| Compound | Symmetry | System | Functional | Theoretical bandgap energy [eV] | experimental value |
|---|---|---|---|---|---|
| Sr2SeSO6 | Pm | (1+1) SL | PBE0@PBE | 6.0 | - |
| WSeS | P-3m1 | 2 + 2 superlattice | PBEsol0 | 1.9 | WSeS (P3m1): optical gap 1.89 eV (film, 1 layer, 4 K, reflectance contrast and photoluminescence) |